DFT results

HSE06@PBE predicts that PbSnZr₂O₆ (space group No. 123) has a calculated minimum direct band gap of 3.099 eV. GW (G0W0 from PBE) predicts that cubic perovskite rubidium cadmium trifluoride has a calculated minimum direct band gap of 7.775 eV. HSE06@PBE gives Ta₂O₅ (tantala) (space group No. 65) ((001)-plane biaxial strain: -1.5%) a calculated minimum direct band gap of 4.489 eV. Experimentally, unstrained Ta2O5 (Amm2) has a band gap of 4.0 eV (powder, diffuse reflectance). PBE0 predicts that cubic rubidium telluride has a calculated minimum direct band gap of 3.406 eV. DFT (r2SCAN) gives orthorhombic perovskite potassium niobium oxide ((100)-plane biaxial strain: -1.5%) a calculated minimum direct band gap of 2.918 eV. PBE0@PBE gives Al₂Ga₂SiO₈ (space group No. 12) a calculated minimum direct band gap of 6.107 eV. vdW-DF-cx predicts that ScAlN2 (space group R-3m) (+1% biaxial strain in the (11-20) plane) has a calculated minimum direct band gap of 2.588 eV. hybrid DFT (HSE06) gives ordered Hf₀.₅Ti₀.₅O₂ (space group No. 7) ((001)-plane biaxial strain: -2.4%) a calculated minimum direct band gap of 4.799 eV. PBE0 gives hexagonal La2O2S (space group P-3m1) (+1.5% biaxial strain in the (0001) plane) a calculated minimum direct band gap of 5.277 eV. DFT-PBE gives ordered Sc₀.₆Al₀.₂Ga₀.₂N (space group No. 8) a calculated minimum direct band gap of 1.388 eV. hybrid DFT (HSE06) gives MgAl2S2Se2 (space group R-3m) a calculated minimum direct band gap of 3.420 eV. SCAN predicts that HgZnTe2 (space group P-4m2) has a calculated minimum direct band gap of 0.194 eV. hybrid DFT (HSE06) predicts that LiCuIBr (space group P3m1) has a calculated minimum direct band gap of 3.295 eV. PBEsol0 gives ordered InP₀.₅As₀.₅ (space group No. 156) a calculated minimum direct band gap of 1.331 eV. DFT-PBEsol gives La4O3S3 (space group P2/m) (at 6 GPa) a calculated minimum direct band gap of 1.139 eV. revPBE gives AgTaO₃ (silver tantalate) (space group No. 221) a calculated minimum direct band gap of 2.288 eV.